[r²SCAN] YbOsF₆ (Fm3̄m, No. 225): average volume per atom = 18 Å³ per atom
[r²SCAN] MoRh₂Ir (Ama2, No. 40): average volume per atom = 14 Å³ per atom
[r²SCAN] Nb₂Co₂GaSb (I4̄2d, No. 122): average volume per atom = 16 Å³ per atom
[r²SCAN] Hf₂ZrMo (P4/mmm, No. 123): average volume per atom = 21 Å³ per atom
[r²SCAN] MgGa (Pmma, No. 51): average volume per atom = 19 Å³ per atom; vs lab value: MgGa (I41/a): volume 19.16 Å³/atom (diffraction)
[r²SCAN] HfCuAl (P6̄m2, No. 187): average volume per atom = 16 Å³ per atom
[r²SCAN+U] Ti₂V₂O₇ (P1, No. 1): average volume per atom = 12 Å³ per atom
[r²SCAN] MgPt₃ (I4/mmm, No. 139): average volume per atom = 15 Å³ per atom; vs lab value: MgPt3 (P4/mmm): volume 14.00 Å³/atom (diffraction)
[r²SCAN] Ta₂Nb₄C₃As₃ (C2/c, No. 15): average volume per atom = 14 Å³ per atom
[r²SCAN] BaSrCl₂F₂ (P4mm, No. 99): average volume per atom = 22 Å³ per atom
[r²SCAN] AgZn₂ (Fd3̄m, No. 227): average volume per atom = 15 Å³ per atom
[r²SCAN] FePd₅Au₄ (P4/mmm, No. 123): average volume per atom = 16 Å³ per atom
[r²SCAN] Nb₆FePt (Pm3̄, No. 200): average volume per atom = 17 Å³ per atom
[r²SCAN] CaPtZn₂ (Cmcm, No. 63): average volume per atom = 19 Å³ per atom
[r²SCAN+rVV10] Ca(NH3)2(BH4)2 (Pbcn): average volume per atom = 8 Å³ per atom
[r²SCAN] RhIn₂Sn (Cmcm, No. 63): average volume per atom = 21 Å³ per atom